Computed values

With PET-OMat-S (machine-learned potential), we obtain for monoclinic CN$_{4}$OZr$_{6}$ in C2 an average volume per atom of 12 Å3/atom.
With rVV10, we obtain for TiFe2Sn in P4/mmm an average volume per atom of 14 Å3/atom. In experiments on TiFe2Sn (Fm-3m), the volume is 13.96 Å³/atom (diffraction).
With GGA-PBEsol, we obtain for trigonal lead mercury tin sulfide PbHgSnS$_{3}$ in P3m1 an average volume per atom of 23 Å3/atom.
With MACE-MPA-0 (machine-learned potential), we obtain for orthorhombic scandium germanide ScGe$_{3}$ in Cmcm an average volume per atom of 19 Å3/atom.
Calculations on rhombohedral CSi$_{5}$ in R32 with GAM yield an average volume per atom of 16 Å3/atom.
With r2SCAN+D3(BJ), we obtain for monoclinic C$_{5}$H$_{5}$NO$_{3}$S in P2$_{1}$/c an average volume per atom of 10 Å3/atom. Experimentally, C5H5NO3S (P21/c) has a volume of 10.26 Å³/atom (298 K, diffraction).
Calculations on orthorhombic V-Cr-Mn compound V$_{6}$CrMn in Cmmm with r²SCAN yield an average volume per atom of 13 Å3/atom.
With GGA-PBEsol, we obtain for BaAg2ZnPb in Imm2 an average volume per atom of 25 Å3/atom.